Calculated properties

## BaSnP2S6 (P21, No. 4)
r2SCAN+rVV10 results
mean atomic volume: 24.5 Å3/atom

## BaSr2PbSe4 (Pmmm, No. 47)
r2SCAN+rVV10 results
mean atomic volume: 31.5 Å3/atom

## Pd5AlI2 (I4/mmm, No. 139)
r2SCAN+rVV10 results
mean atomic volume: 20.3 Å3/atom
experimental value: volume = 20.07 Å³/atom (diffraction)

## La3In3SnTe7 (R3, No. 146)
r2SCAN+rVV10 results
mean atomic volume: 35.7 Å3/atom

## pyrite-type OsS2
HSE06 results
mean atomic volume: 14.7 Å3/atom
experimental value: volume = 14.79 Å³/atom (diffraction)

## CaGaSiN3 (Cm)
HSE06 results
mean atomic volume: 12.0 Å3/atom

## TiAuAl (P63/mmc, No. 194)
r2SCAN+rVV10 results
mean atomic volume: 16.2 Å3/atom

## SrSiN2 (I-42d, No. 122)
r2SCAN+rVV10 results
mean atomic volume: 13.0 Å3/atom
experimental value: SrSiN2 (P21/c): volume = 13.81 Å³/atom (diffraction)

## SnSO4 (Pnma, No. 62)
r2SCAN+rVV10 results
mean atomic volume: 13.8 Å3/atom
experimental value: volume = 13.87 Å³/atom (diffraction)

## SiH (Pnma, No. 62)
r2SCAN+D4 results
mean atomic volume: 14.3 Å3/atom
experimental value: SiH (P-3m1): volume = 17.15 Å³/atom (diffraction)

## Li3NbO4 (Pmn21, No. 31)
r2SCAN results
mean atomic volume: 11.2 Å3/atom
experimental value: Li3NbO4 (C2/m): volume = 9.39 Å³/atom (20 K, diffraction)

## Li2SnSe3 (Cc)
r2SCAN results
mean atomic volume: 25.8 Å3/atom
experimental value: volume = 25.08 Å³/atom (173 K, diffraction)

## LiZn3BO5 (P21, No. 4)
r2SCAN results
mean atomic volume: 9.9 Å3/atom

## MoSeS (P63mc, No. 186)
HSE06+D3 results
mean atomic volume: 17.8 Å3/atom

## Pa3Ir (I-42m, No. 121), treated as non-magnetic
r2SCAN results
mean atomic volume: 23.0 Å3/atom

## Ti2NH (P3m1, No. 156)
r2SCAN results
mean atomic volume: 9.6 Å3/atom

## Sc3Ga5O12 (Ia-3d, No. 230)
r2SCAN results
mean atomic volume: 10.7 Å3/atom

## Al4C3 (Fd-3m)
HSE06 results
mean atomic volume: 11.1 Å3/atom
experimental value: Al4C3 (R3m): volume = 11.39 Å³/atom (diffraction)

## orthorhombic Ag2SO4 (Fddd)
r2SCAN results
mean atomic volume: 13.7 Å3/atom
experimental value: volume = 13.40 Å³/atom (diffraction)

## CaBi2Cl2 (R-3m, No. 166)
rev-vdW-DF2 results
mean atomic volume: 33.5 Å3/atom

## RbK2LuV2O8 (P-3m1, No. 164)
r2SCAN results
mean atomic volume: 16.2 Å3/atom

## Na4Al3BS8 (P-4, No. 81)
r2SCAN+rVV10 results
mean atomic volume: 20.8 Å3/atom

## YBC (Cmcm, No. 63)
PBEsol results
mean atomic volume: 12.6 Å3/atom

## Be3B2C4N4 (C2, No. 5)
r2SCAN+rVV10 results
mean atomic volume: 11.6 Å3/atom

## BaTa2O6 (P-31m, No. 162)
r2SCAN results
mean atomic volume: 15.7 Å3/atom

## BaSrNCl (P21/m, No. 11)
PBEsol results
mean atomic volume: 24.5 Å3/atom

## Lu2CBr2 (R-3m, No. 166)
r2SCAN+D4 results
mean atomic volume: 22.3 Å3/atom

## ZrTi2Hg (P42/mmc, No. 131)
PBEsol results
mean atomic volume: 18.3 Å3/atom

## AlHS2 (P21)
r2SCAN results
mean atomic volume: 20.1 Å3/atom

## ZrSb2 (P4/nmm, No. 129)
PBEsol results
mean atomic volume: 23.8 Å3/atom
experimental value: ZrSb2 (Pnnm): volume = 24.13 Å³/atom (diffraction)

## YWN3 (R3c, No. 161)
r2SCAN results
mean atomic volume: 12.2 Å3/atom

## CaHo3Ni4B16 (I4mm, No. 107)
PBEsol results
mean atomic volume: 9.8 Å3/atom